Simulation summary

tetragonal LaCuOSe (No. 129) (biaxial ε_∥ = -2.4%, (001) plane) was studied in GGA-PBEsol, where its lowest q = 0 optical phonon frequency ν_opt (minus sign if imaginary) equals 70.69 1/cm, its mean high-frequency relative permittivity equals 8.364 and its long-wavelength refractive index n_∞ averaged over polarisation directions equals 2.892.
trigonal HgCuSTe (No. 156) was studied in MACE-MPA-0 (machine-learned potential), where its lowest q = 0 optical phonon frequency ν_opt (minus sign if imaginary) equals 37.82 1/cm.
Within PET-OMat-S+D3(BJ) (machine-learned potential), HfZrSi2O8 (I-4m2) is found to have a volume per atom of 11 A^3/atom.
Within GGA-PBE, tetragonal PbHfO2S (No. 123) is found to have an a-axis lattice constant of 4.128 angstrom, a cell parameter along the c axis of 5.198 angstrom, a theoretical density of 8.432 g cm⁻³, a mean distance to the closest neighbouring atom of 2.342 angstrom, a minimum first-shell distance around Hf of 2.064 angstrom and a longest Hf bond length in the first coordination shell of 2.064 angstrom.
monoclinic Mg2Cd2ZnHgTe6 (No. 5) (biaxial ε_∥ = -0.5%, (100) plane) was studied in PBE+D3(BJ), where its electron effective mass m* equals 0.07 m_e.
Within TPSS, rhombohedral AlVGe2 (No. 160) (remark: doubtful: it includes the strain energy of another functional's geometry) is found to have a formation enthalpy of 0.4 eV per atom.
Ti2GaAl (Cmmm) (+1.5% biaxial strain in the (100) plane) was studied in GGA-PBEsol, where its volume per atom equals 16 A^3/atom.
Within PBE+D3, orthorhombic ordered GaP0.25As0.75 (No. 38) (uniaxially strained by +1.2% along [100]) is found to have a theoretical minimum direct energy gap of 0.494 eV. In experiments on GaP0.25As0.75 (alloy, F-43m), the band gap is 1.72 eV (film, photoluminescence).
monoclinic Ag3CuNi2Sn2 (No. 6) (uniaxially strained by -1% along [001]) was studied in r²SCAN, where its longest Cu bond length in the first coordination shell equals 2.904 angstrom and its average strain perpendicular to the loading direction equals 0.411 %.
trigonal GeSiCSn (No. 156) was studied in DFT-LDA (remark: doubtful: it includes the strain energy of another functional's geometry), where its formation enthalpy equals 0.4 eV per atom.
Within GGA-PBE, a sheet of Ge2MoCrTe6 is found to have a largest local spin magnetic moment μ_spin of 3.149 μ_B.
Within GGA-PBEsol, rhombohedral ordered Ge0.75Si0.25O2 (No. 148) (biaxial ε_∥ = +1.2%, (0001) plane) is found to have a strain energy per atom of 3.985 meV atom⁻¹ and an average in-plane stress (tensile positive) of 6.691 GPa.
Hf2Zr4C3N3 (Cm) (on the lattice of Hf2Ti4C3N3) was studied in r²SCAN, where its mean distance to the closest neighbouring atom equals 2.183 angstrom and its average nearest-neighbor distance at the 6-coordinate Zr site equals 2.205 angstrom.
L10 PdAu was studied in GGA-PBEsol, where its average DOS within approximately ±0.4 eV of the Fermi level equals 0.693 states/eV per atom and its total energy with respect to the R-3m-ordered phase equals -18.57 meV atom⁻¹.
monoclinic SnPtS4 (No. 10) (biaxial ε_∥ = -0.5%, (100) plane) was studied in PBE+D3(BJ) (remark: without LO-TO splitting), where its ω_max(Γ) equals 334 1/cm.
tetragonal Cu2Co3Ni3 (No. 99) was studied in SevenNet-0 (machine-learned potential), where its elastic stiffness constant C44 equals 77.47 GPa, its VRH Poisson's ratio equals 0.351, its polycrystalline longitudinal sound velocity equals 5.127 km/s, its speed of sound (shear waves, polycrystal) equals 2.457 km/s and its elastic-constant Debye temperature T_D equals 368.4 K.
trigonal ordered ZnS0.5Se0.5 (No. 156) (biaxial ε_∥ = +1%, (0001) plane) was studied in PW91, where its electron effective mass m* equals 0.13 m_e.
Within WC, alpha-CaH2 (biaxial ε_∥ = -1.6%, (010) plane) (remark: doubtful) is found to have a harmonic average of the effective mass of holes over crystal directions of 2.584 m_e.
rhombohedral CaSrNF (No. 160) (biaxial ε_∥ = -0.5%, (0001) plane) was studied in PET-MAD-S 1.6 (machine-learned potential), where its volume per atom equals 17 A^3/atom.
A 2D slab of YZrCl2 (isotropic in-plane strain of +3.6%) was studied in r²SCAN (remark: doubtful), where its workfunction equals 4.8 eV.
trigonal MgCdHg4O6 (No. 156) was studied in GGA-PBEsol, where its theoretical density equals 8.771 g cm⁻³, its mean distance to the closest neighbouring atom equals 2.142 angstrom, its a-axis lattice constant equals 3.530 angstrom, its cell parameter along the c axis equals 18.16 angstrom and its average nearest-neighbor distance at the 4-coordinate Hg site equals 2.250 angstrom.
orthorhombic Ta2NbSi6 (No. 21) (uniaxially strained by +1.2% along [010]) was studied in GGA-PBE, where its volume per atom equals 15 A^3/atom.
monoclinic TiRu3O8 (No. 10) (biaxial ε_∥ = -3%, (001) plane) was studied in GFN1-xTB (tight binding), where its strain energy per atom equals 13.61 meV atom⁻¹ and its average in-plane stress (tensile positive) equals -6.654 GPa.
Within GGA-PBEsol, hexagonal Sc2MoN2O2 (No. 187) is found to have a formation enthalpy of -1.9 eV per atom.